Calculated properties

tetragonal GaO<sub>3</sub>Sb [#99]; HSE06+D3; calculated minimum direct band gap 3.250 eV; hole effective mass (harmonic mean over directions) 0.545 m_0
C14H8AuAs6O2 [P-1], at 3 GPa; r2SCAN+D3(BJ); cell volume per atom 12 Å3/atom
monoclinic Ca<sub>2</sub>MnS<sub>3</sub> [#12]; DFT-HSE06; max. atomic spin moment m<sub>s</sub> 4.448 μ_B
orthorhombic NbPb<sub>4</sub>Rh<sub>6</sub>Ti [#65]; DFT-PBEsol; elastic Debye temperature θ<sub>D</sub> 208.5 K
hexagonal AsC<sub>2</sub>CdZr<sub>4</sub> [#187]; SevenNet-0 (machine-learned potential); lowest Γ-point phonon frequency excluding acoustic modes (imaginary reported as negative) 57.94 cm⁻¹
hexagonal As<sub>2</sub>Ba<sub>3</sub>BiNa<sub>3</sub> [#189], at 4.5 GPa; DFT-PBEsol; cell volume per atom 28 Å3/atom
Hf2V2SiGe [Fmm2]; DFT-PBEsol; cell volume per atom 16 Å3/atom
tetragonal CoRu<sub>3</sub>Ti<sub>3</sub>W [#99]; LDA+SOC; total magnetic moment per atom 0.2 μB/atom
V3B2 [P4/mbm]; DFT-PBEsol; cell volume per atom 10 Å3/atom; vs measured: volume 10.02 Å³/atom (diffraction)
monoclinic CdPb<sub>3</sub>SeTe<sub>3</sub> [#8], +3% biaxial strain in the (001) plane; DFT-r2SCAN; a 15.25 Å; b-axis lattice constant 4.575 Å; unit cell dimension c 7.635 Å; theoretical density 7.579 g/cc; average nearest-neighbor distance 2.996 Å; distance from cadmium to the closest atom in its first coordination shell 2.789 Å
TcPt3O6 [Cmmm], -1.5% biaxial strain in the (010) plane; PET-MAD-S 1.6 (machine-learned potential) (remark: doubtful: it relaxed to a cell whose proportions differ from the given one's by over 8%); E<sub>strain</sub> 5.699 meV per atom; mean in-plane stress (negative in compression) -5.293 GPa
tetragonal As<sub>3</sub>Gd<sub>2</sub>Ir<sub>4</sub>Mn [#115]; DFT-PBEsol; theoretical density 13.18 g/cc; average nearest-neighbor distance 2.559 Å; a 4.108 Å; unit cell dimension c 10.18 Å; mean bond length between the Gd site and its 16 nearest neighbours 3.204 Å
C20H8O2 [P21/c]; rVV10; ΔH<sub>f</sub> -0.1 eV/atom
tetragonal Ga<sub>4</sub>SbSe<sub>3</sub> [#139]; MACE-MPA-0 (machine-learned potential); ΔH<sub>f</sub> -0.3 eV/atom
In4B3P3As4 [R3m], at 4.5 GPa; SevenNet-0 (machine-learned potential) (remark: doubtful: it relaxed to a cell whose proportions differ from the given one's by over 8%); cell volume per atom 19 Å3/atom
Ti3MoC3N [R3m]; DFT-r2SCAN; ΔH<sub>f</sub> -1.0 eV/atom